{"formula": "YSc4InN6 (yttrium scandium indium nitride)", "sg": "P2/m, monoclinic", "xc": "DFT-HSE06", "theoretical smallest direct gap [eV]": 1.558}
{"formula": "CuNbO3 (copper niobium oxide)", "sg": "C2/m, monoclinic", "case": "uniaxial strain ε = +1% along [001]", "xc": "DFT-r2SCAN", "lattice constant a [Å]": 9.522, "lattice constant b [Å]": 8.526, "lattice constant c [Å]": 6.817, "density [g/cm³]": 4.907, "mean distance to the nearest neighbour [Å]": 1.843, "shortest distance from Cu to its first shell of neighbours [Å]": 1.799, "experiment": "CuNbO3 (C2/m): a = 9.499, b = 8.439, c = 6.768 Å (powder X-ray diffraction, on the paper's own axes)"}
{"formula": "Na2InBiI6 (sodium indium bismuth iodide)", "sg": "R3, rhombohedral", "xc": "DFT-r2SCAN", "volume [Å³ per atom]": 41.9}
{"formula": "AgGe2Te3", "sg": "C2/c, monoclinic", "case": "biaxial ε_∥ = -2%, (010) plane", "xc": "DFT-r2SCAN", "volume [Å³ per atom]": 25.1}
{"formula": "ScFe2Ga4 intermetallic", "sg": "I4/mmm, tetragonal", "case": "pressure: 2 GPa", "xc": "MACE-MPA-0 (machine-learned potential)", "volume [Å³ per atom]": 14.4}
{"formula": "Cu2InAlS2Se2", "sg": "P1", "xc": "rSCAN", "theoretical smallest direct gap [eV]": 0.936}
{"formula": "CO2", "sg": "R-3c", "case": "at 2 GPa", "xc": "HSE06+D3", "mean electron mass [electron masses]": 0.70}
{"formula": "SrNiCuSi (strontium nickel copper silicide)", "sg": "R3m, rhombohedral", "xc": "DFT (LDA)", "density of states within about 0.2 eV of the Fermi level [states/eV per atom]": 0.465, "mean Fermi velocity [10⁵ m/s]": 5.578}
{"formula": "LiYbAg2Sb2 (lithium ytterbium silver antimonide)", "sg": "P-3m1, trigonal", "xc": "DFT-r2SCAN", "volume [Å³ per atom]": 22.2}
{"formula": "Sr2Zn7Al intermetallic", "sg": "P-4m2, tetragonal", "xc": "DFT-PBEsol", "density [g/cm³]": 5.589, "mean distance to the nearest neighbour [Å]": 2.694}
{"formula": "Cd2SnZnO4", "sg": "Imm2", "xc": "RPA@r2SCAN", "energy of formation [eV per atom]": -1.10}
{"formula": "Ni9AuSn2", "sg": "P-3m1", "xc": "DFT-r2SCAN", "density of states within about 0.4 eV of the Fermi level [states/eV per atom]": 1.099}
{"formula": "CrAu2 intermetallic", "sg": "Pnma, orthorhombic", "xc": "TM", "remark": "not the ground state", "net moment [μB per atom]": 1.31}
{"formula": "Y2PdPtGa4Al8", "sg": "I4/mmm, tetragonal", "xc": "SevenNet-l3i5 (machine-learned potential)", "energy of formation [eV per atom]": -0.60}
{"formula": "C6H9N3S2", "sg": "P21", "case": "+1.5% biaxial strain in the (001) plane", "xc": "DFT (LDA)", "mean electron mass [electron masses]": 1.99}
{"formula": "NiPtAg12 intermetallic", "sg": "P-1, triclinic", "xc": "DFT-HSE06", "energy of formation [eV per atom]": 0.05}